First-principles data

| formula | symmetry | system | functional | remark | result | experimental value |
|---|---|---|---|---|---|---|
| (11-20)-oriented trigonal NbWCN surface | P3m1 | film 8.7 angstroms in thickness | DFT (PBEsol) | - | WF 4.40 eV | - |
| CaH2O2 | - | neutral V_O in a sheet, 35-atom supercell, referenced to the pure elements | SevenNet-l3i5 (machine-learned potential) | - | E_form 4.21 eV | - |
| (110)-oriented tetragonal MnCuInAl surface | P4mm | film 8.4 angstroms in thickness | DFT (PBE) | - | net magnetization 0.79 μ_B/atom | - |
| orthorhombic ordered Ge0.125Si0.875 | Amm2 | Bi_Ge, site fraction 1/4 | DFT (PBE) | - | calculated energy gap between occupied and unoccupied states 0.000 eV | - |
| rhombohedral ScAl5N6 | R3 | neutral V_N (site 2 of 4), supercell of 24 atoms | DFT (r2SCAN) | - | average outward movement of the atoms coordinating the defect site -0.029 Å; max. displacement of host atoms 0.141 Å | - |
| (10-10)-oriented rhombohedral ZrVC2 surface | R-3m | film 5.4 angstroms in thickness | DFT (PBEsol) | - | density of states within about 0.2 eV of the Fermi energy 0.530 states/eV per atom | - |
| HfSn3O8 | P2/m | N substituting for O (site 3 of 4), 12.5% N | DFT (PBE) | - | a 4.868 Å; lattice parameter b 3.248 Å; c-axis lattice parameter 9.745 Å; average bond length at the dopant site (3 nearest neighbors) 2.140 Å; relative change in volume per atom 1.949 % | - |
| Al4InGaTe2Se4 | - | atomically thin sheet | DFT (PBEsol) | - | average nearest-neighbor distance ⟨dNN⟩ 2.507 Å; geometric thickness (center to center of the outermost atoms) 5.232 Å; a 3.889 Å; lattice parameter b 20.12 Å; mean nearest-neighbour (NN) distance of indium for a coordination number of 4 2.682 Å; mean nearest-neighbour (NN) distance of aluminum for a coordination number of 4 2.544 Å | - |
| rucklidgeite (PbBi2Te4) | - | - | rev-vdW-DF2 | - | E_form -0.27 eV per atom | formation enthalpy -150 kJ/mol |
| W3Ge2Si4 | C2/m | (001) surface, 13.7 Å film | DFT (LDA) | - | surface formation energy 2.27 J m-2 | - |
| tetragonal Ba2RuSnO6 | P4/mmm | - | DFT (r2SCAN) | - | density of states within about 0.4 eV of the Fermi energy 0.187 states/eV per atom; DOS spin polarization near EF -70.02 % | - |
| (11-20)-oriented rhombohedral ordered Ge0.75Si0.25 surface | R3m | 11.8 Å thick hydrogen-passivated film | DFT (LDA) | - | calculated band gap Eg 0.82 eV | - |
| trigonal Cs5RbCl6 | P-3m1 | - | HSE06@PBE | - | calculated lowest direct bandgap 6.331 eV | - |
| NbSe2 | P63/mmc | sheet, 2 layers | DFT (LDA) | - | density of states within about 0.2 eV of the Fermi energy 0.843 states/eV per atom | - |
| LiH2N | C2 | neutral H vacancy (site 2 of 2), 32-atom cell, from the pure elements | DFT (PBEsol) | - | E_form 2.60 eV | - |
| MgCuAl2 | Cmcm | - | DFT (LDA) | doubtful: it includes the strain energy of another functional's geometry | E_form -0.20 eV per atom | formation enthalpy -63.3 kJ/mol |
| rhombohedral Sb2Se2Te | R-3m | atomically thin sheet, number of layers: 3 | PBE0@PBE | - | calculated lowest direct bandgap 1.050 eV | - |
| orthorhombic TiWSi4 | F222 | Ta_Ti, site fraction 1/6 | PET-OMAD-S (machine-learned potential) | - | ΔE_sub 0.54 eV | - |
| rhombohedral Hf4WC5 | R-3m | - | DFT (PBEsol) | - | a 3.213 Å; c-axis lattice parameter 39.42 Å | - |
| (010)-oriented monoclinic HfO2 surface | - | film 7.8 angstroms in thickness | DFT (r2SCAN) | - | ionisation energy 3.92 eV | - |
| hexagonal ordered Hf0.5Ti0.5N | P-6m2 | - | PET-MAD-S 1.6 (machine-learned potential) | - | G_VRH 189.2 GPa; VRH Young's modulus 447.2 GPa; C11 511.5 GPa; C12 103.6 GPa; C13 76.00 GPa; C33 574.5 GPa | - |
| Fe2O3 | R-3c | (0001) surface, 8.9 Å film | HSEsol | - | net magnetization 1.20 μ_B/atom | - |
| ordered Al0.75Ga0.25Te0.5Se0.25S0.25 | - | atomically thin sheet | DFT (PBEsol) | - | ΔE_mix vs. isostructural 2D Ga4Te2SeS and 2D Al4Te2SeS -7.947 meV per atom | - |
| (110)-oriented CaC2-I surface | - | film 8.1 angstroms in thickness | PBEsol+D3 | - | CBM depth below vacuum 3.46 eV | - |